ScY2Mg (P4mm, tetragonal), (110) face, d_slab = 7.4 Å / PET-OMat-S (machine-learned potential) / specific surface energy: 0.85 J/m2
BaPd3Ga4 (P4/mmm), neutral Ba vacancy, 32-atom cell / HISS / near-Fermi-level density of states (DOS, window half-width ≈ 0.4 eV): 0.367 states/eV per atom
Nb2MoW3Cr2N4 (I4mm) / DFT-PBEsol / magnetization M: 0.26 μB per atom
HgMnRb2Cl6 (R-3, rhombohedral), (11-20) face, d_slab = 10.9 Å / HSE12s (remark: not the ground state) / conduction band minimum below the vacuum level: 3.82 eV
Ac2CsF7 (Cmmm, orthorhombic), (100) face, d_slab = 15.5 Å / DFT-HSE06 / mean nearest-neighbor separation: 2.502 Å / distance between the top and bottom atomic planes of the slab: 14.65 Å / closest atom–atom distance: 2.326 Å
ordered Sn0.125Ge0.875 (P-4m2, tetragonal), Ga dopant on a Sn site, substitution level 1/4 / DFT-HSE06 / calculated widest gap in the density of states around E_F: 0.278 eV / calculated energy gap between occupied and unoccupied states: 0.000 eV; vs observed: Sn0.125Ge0.875 (alloy, Fd-3m): band gap = 0.49 eV (film, 4 K, photoluminescence peak)
ordered LiIn2BiSe1.5S0.5 (C2, monoclinic) / PET-OMAD-S (machine-learned potential) / average volume per atom: 28.8 Å³ per atom
Hg3BeTe4 (I-42m, tetragonal), Cd dopant on a Hg site (site 2 of 2), substitution level 1/12 / DFT-r2SCAN / lattice constant a: 6.348 Å / unit cell dimension c: 12.59 Å / average distance from the dopant site to its 4 nearest neighbors: 2.826 Å / relative change in mean atomic volume: -0.025 %
BiAlNi2Ti2 (I-42d, tetragonal), (110) face, d_slab = 8.3 Å / DFT (LDA) / E_vac − E_F: 4.30 eV
GaCu2Pt9 (P4/mmm, tetragonal), neutral Cu-site vacancy, periodic cell with 48 atoms / DFT-r2SCAN / mean outward relaxation of the nearest neighbours around the defect: -0.030 Å / maximum displacement of a host atom from its unrelaxed position: 0.035 Å
ordered ZnSe0.5Te0.5 (Cm, monoclinic) / DFT-PBEsol / lattice constant a: 15.35 Å / b-axis lattice constant: 4.136 Å / unit cell dimension c: 9.844 Å
SnTi2 (P6_3/mmc, hexagonal), Ta dopant on a Ti site (11-fold site), substitution level 1/24 / SCAN+rVV10 (remark: doubtful: the cell isn't fully relaxed) / near-Fermi-level density of states (DOS, window half-width ≈ 0.4 eV): 0.841 states/eV per atom
Sc3As2S, (010) film, about 8 Å thick, with Ga for the outermost Sc / DFT-PBEsol / mean nearest-neighbor separation: 2.613 Å / z_max − z_min of the atomic positions: 5.654 Å / distance from a substituent to the closest unsubstituted atom of the slab: 2.575 Å
Al5IrTi (P4/mmm, tetragonal) / DFT-r2SCAN / lattice constant a: 4.141 Å / unit cell dimension c: 6.586 Å
Ga2Mg (I4/mmm, tetragonal), (110) face, d_slab = 10.7 Å / DFT-HSE06 / near-Fermi-level density of states (DOS, window half-width ≈ 0.2 eV): 0.363 states/eV per atom
HgCa2I4 (R-3m, rhombohedral), nanosheet, layer number N = 1 / DFT-HSE06 / calculated direct band gap: 4.088 eV / directional harmonic mean hole mass ⟨1/m_h*⟩⁻¹: 2.511 mₑ
Bi2OS2 (P4/nmm) / r²SCAN+D3(BJ) / 50th-percentile optical transition energy: 3.351 eV
MoTa8 (I4/mmm, tetragonal), (110) face, d_slab = 13.9 Å / DFT-r2SCAN / specific surface energy: 2.63 J/m2
Bi2SrBa2 (P-3m1, trigonal) / DFT (LDA) / average volume per atom: 41.7 Å³ per atom
AuBa2O2Br (R-3m, rhombohedral), (11-20) face, d_slab = 4.3 Å / r²SCAN+D4 / calculated bandgap energy: 2.64 eV
Au3Pd4 (Immm, orthorhombic) / BEEF-vdW (remark: doubtful: it includes the strain energy of another functional's geometry) / formation energy per atom: -0.05 eV per atom
Hf3S5Te (P31m), sheet, 2 layers / rVV10 / directional harmonic mean hole mass ⟨1/m_h*⟩⁻¹: 0.266 mₑ
ordered V2Al0.5Ga2.5 (P1, triclinic) / PET-MAD-S 1.6 (machine-learned potential) / G_Hill: 67.65 GPa / Hill-averaged Young's modulus: 171.5 GPa / highest zone-center phonon frequency of the computed cell: 328.6 1/cm / energy relative to the composition-weighted average of V2Al3 and V2Ga3 in their C2/m forms: -2.477 meV atom⁻¹ / Poisson's ratio ν_H in the Hill approximation: 0.268 / v_L (polycrystal): 5.620 km s⁻¹
PbRaTeO6 (P312, trigonal), (11-20) face, d_slab = 5.5 Å / HSE12s / conduction band minimum below the vacuum level: 4.65 eV